Computed values

| Compound | Symmetry | System | Method | Result | experiment |
|---|---|---|---|---|---|
| C18H12 | C2/c | at 2 GPa | HSE06+D3 | unit cell dimension a 21.99 angstrom; lattice constant b 5.816 angstrom; unit cell dimension c 7.983 angstrom; crystallographic density Dx 1.497 g/cm³; mean nearest-neighbour (NN) spacing 1.145 angstrom; minimum first-shell distance around C 1.077 angstrom | C18H12 (C2/c): b = 6.196 Å (X-ray diffraction, on the paper's own axes) |
| Gd2CuO4 | I4/mmm | - | r2SCAN | enthalpy of formation -2.87 eV/atom | - |
| CaSnO3 | R-3 | -1.5% biaxial strain in the (0001) plane | r2SCAN | average volume per atom 13.2 Å^3/atom | unstrained CaSnO3 (R-3): volume 13.29 Å³/atom (diffraction) |
| Pd6SbTe2 | I4mm, #107 | under biaxial strain of +1% in the (001) plane, other dimensions fixed | r2SCAN | mean nearest-neighbour (NN) spacing 2.710 angstrom; minimum first-shell distance around Sb 2.805 angstrom; d_max from Sb to its first coordination shell 2.946 angstrom | - |
| high-temperature trivanadium pentoxide | - | under an applied pressure of 7.5 GPa | r2SCAN | d_max from V to its first coordination shell 2.126 angstrom; ΔV/V -3.129 % | - |
| Mg2Fe3Ge | R-3m, #166 | - | PBEsol | magnetization M 0.94 Bohr magnetons per atom | - |
| thortveitite-type scandium digermanate | - | under an applied pressure of 9 GPa | HSE06 | average volume per atom 11.8 Å^3/atom | - |
| Ga6AlPSb6 | Imm2, #44 | - | GAM | theoretical band gap 0.00 eV | - |
| Y5S7 | C2/m, #12 | - | r2SCAN | average volume per atom 22.9 Å^3/atom | - |
| V2CrMn | Fm-3m, #225 | - | MACE-MPA-0 (machine-learned potential) | bulk modulus K 230 GPa | - |
| MgHf3N4 | I4/mmm, #139 | - | MACE-MPA-0 (machine-learned potential) | elastic constant C44 135.3 GPa; νH 0.253; polycrystalline longitudinal sound velocity 6.086 km s⁻¹; polycrystalline transverse sound velocity 3.500 km s⁻¹; θD from the mean sound velocity 516.0 K | - |
| KBaAgHfS4 | P-42c | - | MS1 | lowest photon energy hν with α ≥ 10 μm⁻¹ 3.225 eV; 589 nm reflectivity 18.04 %; RI at 589 nm 2.471; k (589 nm) 0.111; RI at 193 nm 1.980; k (193 nm) 1.258 | - |
| Nb5TaC3N3 | P3m1 | - | r2SCAN | density of states within about 0.4 eV of the Fermi energy 0.490 states/eV per atom | - |
| B2 scandium monoantimonide | - | - | PET-OMat-S (machine-learned potential) | average volume per atom 23.8 Å^3/atom | ScSb (Fm-3m): volume 25.05 Å³/atom (diffraction) |
| RbErS2 | R-3m | at 4 GPa | PBEsol | theoretical band gap 0.00 eV | - |
| C18H8Se4 | P21/c, #14 | - | revTPSS | directionally averaged hole effective mass (harmonic mean) 1.276 m₀ | - |
| Rh3Cu2Ag2 | Amm2 | - | r²SCAN+D3(BJ)-ATM | magnetization M 0.06 Bohr magnetons per atom | - |
| PbLa2Se3 | P-3m1, #164 | - | LDA | density of states within about 0.2 eV of the Fermi energy 0.488 states/eV per atom | - |
| Fe5PdNi6 | Cmmm, #65 | - | PBEsol | density of states within about 0.4 eV of the Fermi energy 0.882 states/eV per atom; spin polarisation near the Fermi level -44.40 %; largest on-site spin moment 2.737 Bohr magnetons | - |
| SrZnO2 (strontium zincate) | Cmcm, #63 | - | RS-DDH | theoretical band gap 4.55 eV | SrZnO2 (Pnma): band gap 3.95 eV (nanostructure, optical absorption edge) |
| Ca2Ni6Cu3Ag | Imm2 | +0.75% uniaxial strain along [001] | r2SCAN | d_max from Ca to its first coordination shell 3.285 angstrom; average transverse strain -0.205 % | - |
| MgTlO6Br | P312, #149 | - | SevenNet-0 (machine-learned potential) | lowest Γ-point phonon frequency excluding acoustic modes (imaginary reported as negative) 78.20 cm^-1 | - |
| LiReO4 (lithium rhenate(VII)) | I41cd, #110 | - | PBEsol | lowest Γ-point phonon frequency excluding acoustic modes (imaginary reported as negative) 35.70 cm^-1; mean electronic dielectric constant ε∞ 2.724; orientationally averaged refractive index in the long-wavelength limit 1.650; birefringence Δn (ne − no) -0.002 | - |
| Zr2FeNi9 | P4/mmm, #123 | - | HSE06 | theoretical band gap 0.00 eV | - |
| In6AsN5 | P31m, #157 | - | r2SCAN | theoretical band gap 0.00 eV | - |
| Te2Se | R3m | at 1 GPa | HSE06+D3 | theoretical band gap 0.77 eV | - |
| Na3Nb2S11 | C2/c, #15 | - | PBEsol | bulk modulus K 13 GPa | - |
| PS | C2/c | at 3 GPa | HSE06+D3(BJ) | theoretical band gap 2.47 eV | - |
| Sc2ZrNiCu2Al3 | Amm2, #38 | +2.25% equibiaxial strain in (100) | r2SCAN | d_max from Sc to its first coordination shell 3.029 angstrom; ε⊥ (normal to the (100) plane) -3.520 % | - |
| Hf2Zr2CN3 | P3m1, #156 | +1.5% equibiaxial strain in (0001) | r2SCAN | unit cell dimension a 3.231 angstrom; unit cell dimension c 10.92 angstrom; crystallographic density Dx 9.983 g/cm³; mean nearest-neighbour (NN) spacing 2.288 angstrom; minimum first-shell distance around Zr 2.291 angstrom; d_max from Zr to its first coordination shell 2.365 angstrom | - |
| Sn3GeC10 | R3m, #160 | - | LDA | enthalpy of formation 1.33 eV/atom | - |
| Ni3Sn | P63/mmc | - | PBEsol | density of states within about 0.2 eV of the Fermi energy 0.579 states/eV per atom | - |